First-principles data

formula; symmetry; functional; mean atomic volume [Å3/atom]; measured
tetragonal FePd₃Pt₄; I4/mmm, No. 139; r²SCAN; 14.8; -
BaCrO4; I41/a; r²SCAN; 15.7; BaCrO4 (Pnma): volume 15.38 Å³/atom (diffraction)
C4H6CuN8; P21/c; r2SCAN+rVV10; 10.8; volume 11.93 Å³/atom (298 K, diffraction)
monoclinic Ra₄CmIr₃O₁₂; C2/m, No. 12; r²SCAN; 15.5; -
monoclinic Dy₃SbO₃; C2/m, No. 12; r²SCAN; 18.4; -
orthorhombic Ni₁₄RuIr; Amm2, No. 38; r²SCAN; 11.1; -
tetragonal FeIr₆Ga; P4/mmm, No. 123; r²SCAN; 14.0; -
orthorhombic PdCu₂Zn₂; Immm, No. 71; r²SCAN; 13.0; -
KCeCu2F8; I422; r2SCAN+U; 14.4; -
tetragonal Zr₄FeRh; P4/mcc, No. 124; r²SCAN; 19.5; -
orthorhombic Pd₄Cu₃Au; Pmma, No. 51; r²SCAN; 14.1; -
tetragonal Cr₂Pd₉In; P4/mmm, No. 123; r²SCAN; 15.2; -
rhombohedral Y₃ZrCo₈; R3m, No. 160; r²SCAN; 15.0; -
Hf2Ni3CuGa2; P3m1; r²SCAN; 14.3; -
Na4U3HfN8; R-3m; r²SCAN; 14.4; -
monoclinic Sc₂Zr₄C₃S₃; C2/c, No. 15; r²SCAN; 15.4; -
hexagonal tricopper silicide (Cu₃Si); P6₃/mmc, No. 194; r²SCAN; 11.6; -
orthorhombic PtCu₅Au₆; Immm, No. 71; r²SCAN; 14.9; -
orthorhombic Mg₃Rh₄Sn₄; Immm, No. 71; r²SCAN; 18.4; -
monoclinic CsS₂O₄; P2₁/c, No. 14; r²SCAN; 20.4; -
rhombohedral KDySe₂; R-3m, No. 166; r2SCAN+rVV10; 28.4; -
orthorhombic Cs₂LiAlBi₂; Ibam, No. 72; r2SCAN+rVV10; 36.1; -
SrHgPb; P63mc; r²SCAN; 30.5; -
Ti2RhSn; P4/mmm; r²SCAN; 16.7; -
tetragonal CsKNa₂Se₂; P4mm, No. 99; r2SCAN+rVV10; 30.9; -
beta′-LZP; -; r²SCAN; 13.7; volume 13.55 Å³/atom (diffraction)
triclinic Mn₂CrSe₄; P1, No. 1; r²SCAN; 23.4; -
triclinic Cd₂CP₂O₆Cl₂·5H₂O; P-1, No. 2; r2SCAN+rVV10; 10.9; volume 11.21 Å³/atom (120 K, diffraction)
MnFe8; I4/mmm; r²SCAN; 11.9; -
LaYTeO6; P-31c; r²SCAN; 14.9; -
Pd6ZnAl5; Immm; r²SCAN; 14.2; -
monoclinic AgGe₂AsSe₆; C2/c, No. 15; r2SCAN+rVV10; 25.1; -